Calculated properties

Calculations on L1₂-ordered AgPt₃ with hybrid DFT (HSE06) yield a density of states within about 0.2 eV of the Fermi energy of 0.666 states/eV per atom.

Calculations on Sn₃Ag₂Ba [P6/mmm, no. 191] with optB88-vdW yield an E_f of -0.31 eV atom⁻¹.

With DFT (PBEsol), we obtain for PbCd₂O₄ [C2/m, no. 12] (remark: doubtful: two programs disagree under PBEsol) a Poisson's ratio (Hill) of 0.364, a transverse elastic wave velocity in the polycrystal of 1.618 km s⁻¹ and a Debye temperature from elastic wave velocities of 223.6 K.

With DFT (r2SCAN), we obtain for YKO₂ [P6₃/mmc, no. 194] (remark: without LO-TO splitting) a highest phonon wavenumber at q = 0 (without LO–TO splitting) of 520 cm-1.

Calculations on ordered Ba₂Sb₀.₅P₀.₅ [Cmcm, no. 63] with r²SCAN+SOC yield an E_f of -1.00 eV atom⁻¹.

With DFT (r2SCAN), we obtain for Ni₄CaO₈ [R-3m, no. 166] (under biaxial strain of +1.5% in the (0001) plane) a volume per atom of 12.1 Å3/atom.

With DFT (PBEsol), we obtain for GaInAg₂GeO₆ [C2, no. 5] a volume per atom of 13.6 Å3/atom.

With hybrid DFT (HSE06), we obtain for LaTiRh2Zn [I-4m2] an E_f of -0.74 eV atom⁻¹.

With hybrid DFT (HSE06), we obtain for Rh2CuAl [Fm-3m] a density of states within about 0.2 eV of the Fermi energy of 0.477 states/eV per atom and an average band velocity magnitude at EF of 7.076 10⁵ m/s.

With hybrid DFT (HSE06), we obtain for NiIrZrSi₂ [I-4m2, no. 119] a bulk elastic modulus of 211 GPa.

With hybrid DFT (HSE06), we obtain for Li₃Te₂ [P4mm, no. 99] an E_f of -0.80 eV atom⁻¹.

With PET-OMat-S (machine-learned potential), we obtain for In₂Al₅As₄Bi₃ [R3m, no. 160] a bulk elastic modulus of 46 GPa.

Calculations on TaNb3V4Al4 [Pmm2] (-0.5% biaxial strain in the (001) plane) with DFT (r2SCAN) yield a density of states within about 0.4 eV of the Fermi energy of 0.798 states/eV per atom, a ΔE vs. the undeformed cell of 0.767 meV/atom and a direction-averaged in-plane stress σip (positive for tension) of -1.570 GPa.

Calculations on Al₃NiRu₂ [P4/mmm, no. 123] with SevenNet-l3i5 (machine-learned potential) yield a volume per atom of 13.1 Å3/atom.

With DFT (LDA), we obtain for ZnSe₂C₂O₆F₆ [R-3, no. 148] a calculated bandgap of 3.43 eV.

Calculations on VTaO₅ [P-1, no. 2] with PBE0 yield a volume per atom of 11.1 Å3/atom. Experiment gives VTaO5 (Pnma) a volume of 16.19 Å³/atom (diffraction).

Calculations on chalcopyrite GaCuTe₂ ([001] axis strained uniaxially by +0.75%) with DFT (PBEsol) yield a wavenumber of the lowest-lying optical phonon at the Brillouin zone centre (negative if imaginary) of 56.09 cm-1.

Calculations on L12 CoNi₃ [Pm-3m, no. 221] (under biaxial strain of +2.4% in the (001) plane) with hybrid DFT (HSE06) yield a calculated bandgap of 0.00 eV.

Calculations on Al₃RhIrMo₃ [P3m1, no. 156] with DFT (PBEsol) yield a wavenumber of the lowest-lying optical phonon at the Brillouin zone centre (negative if imaginary) of 106.5 cm-1, a phonon-limited basal-plane resistivity at 300 K of 47.57 μΩ cm, a phonon-limited electrical resistivity ρc at 300 K of 107.2 μΩ cm, a λep of 0.553 and an electron MFP at 300 K of 3.133 nm.

With rigid-ion Morse (force field), we obtain for SnGe₂O₆ [Ima2, no. 46] (keeping the SnSi₂O₆ lattice) a wavenumber of the lowest-lying optical phonon at the Brillouin zone centre (negative if imaginary) of -84.57 cm-1.

With PET-OMat-S+D3(BJ) (machine-learned potential), we obtain for ZrSn2S5Se [P3m1] (+1.6% biaxial strain in the (0001) plane, other dimensions held) a ΔE vs. the undeformed cell of 5.682 meV/atom and a direction-averaged in-plane stress σip (positive for tension) of 2.391 GPa.

Calculations on BSe [R-3m, no. 166] with HSE06+D3 yield a wavenumber of the lowest-lying optical phonon at the Brillouin zone centre (negative if imaginary) of 132.4 cm-1.

Calculations on AlB₂N₃ [P-4m2, no. 115] (3 GPa) with hybrid DFT (HSE06) yield a calculated bandgap of 3.53 eV.

With MS0, we obtain for RhKF₆ [R-3, no. 148] (5 GPa) a highest spin moment of any atom of 1.224 μB.

Calculations on MgP₃ [R-3m, no. 166] (keeping the AlP₃ lattice) with optB88-vdW yield a calculated bandgap of 0.00 eV.

Calculations on HgSb₂Se₂Cl₂ [C2/m, no. 12] (under biaxial strain of +2.4% in the (001) plane) with DFT (PBEsol) yield a volume per atom of 28.0 Å3/atom.

Calculations on IrYH₆ [R-3m, no. 166] with DFT (LDA) yield a Debye temperature from elastic wave velocities of 452.6 K.

With r²SCAN0, we obtain for Sn₃As₄ [P-43m, no. 215] a calculated lowest direct band-gap energy E_dir of 1.812 eV.

With BLYP, we obtain for RuHf₂Ta₂ [I4/mmm, no. 139] a density of states within about 0.2 eV of the Fermi energy of 1.248 states/eV per atom.

Calculations on ordered TcAs₁.₅P₂.₅ [P1, no. 1] with DFT (r2SCAN) yield a ρ_calc of 5.563 g/cc, an average nearest-neighbor distance of 2.307 Å, an a of 5.375 Å, a unit-cell parameter b of 6.167 Å, a c of 6.196 Å and a ⟨d⟩ from the Tc site to its 6 NNs of 2.421 Å.

With MACE-MPA-0 (machine-learned potential), we obtain for Fe₇MnN₂ [I4/mmm, no. 139] a shear modulus (VRH average) of 96.06 GPa, a polycrystalline Young's modulus (Hill) of 249.6 GPa, a max. Γ phonon freq. (computed cell) of 627.3 cm-1, a Poisson's ratio (Hill) of 0.299, a vL (polycrystal) of 6.749 km s⁻¹ and a transverse elastic wave velocity in the polycrystal of 3.613 km s⁻¹.

With optB86b-vdW, we obtain for Lu2AsBi [R-3m] an E_f of -1.08 eV atom⁻¹.